First-principles data

When ScNbS4 in #10 (+2.25% equibiaxial strain in (100), other strain components zero) is calculated with PBE+D3(BJ), the DOS near E_F (about ±0.2 eV) is 0.118 states/eV per atom, the elastic strain energy is 8.832 meV per atom and the average in-plane stress (tensile positive) is 3.289 GPa.
When KNaO8I2 in #166 is calculated with SevenNet-l3i5+D3(BJ) (machine-learned potential) (remark: without LO-TO splitting), the highest optical phonon frequency at Γ is 842 1/cm.
When cobalt metal (Co) in #229 is calculated with DFT-PBEsol, the DOS near E_F (about ±0.2 eV) is 1.488 states/eV per atom, the Fermi velocity averaged over the Fermi surface is 3.150 10⁵ m/s, the near-E_F spin polarization is -80.71 % and the largest atomic spin magnetic moment is 1.700 Bohr magnetons. Experimentally, Co (Im-3m) has an ordered moment of 1.7 μB (film, for Co).
When a sheet of HfZrS4 is calculated with DFT-PBE, the theoretical energy band gap is 1.2 eV.
When LaSc2AlN4 in #119 is calculated with PET-MAD-S 1.6 (machine-learned potential), the lowest zone-center optical phonon frequency (negative if imaginary) is -303.7 1/cm.
We ran DFT-PBEsol on zinc silicon nitride (ZnSiN2) in #156 and found that its mean atomic volume is 10 Å3/atom.
When GaAlAsSb in #156 (-2% equibiaxial strain in (0001)) is calculated with PET-OMAD-S (machine-learned potential), the lowest zone-center optical phonon frequency (negative if imaginary) is 50.16 1/cm.
When KInSe2 in I-42d is calculated with DFT-PBE, the mean atomic volume is 34 Å3/atom. When KInSe2 (C2/c) is measured, the volume is 31.17 Å³/atom (diffraction).